Cu3CdTi4O12 [Im-3]
functional: r²SCAN, with HSE06's ε∞
low-frequency dielectric constant: 231.0

In2Zn2S5 [R3m]
functional: HSE06+D3
V/N: 21.3 Å3/atom
observed: volume = 22.00 Å³/atom (diffraction)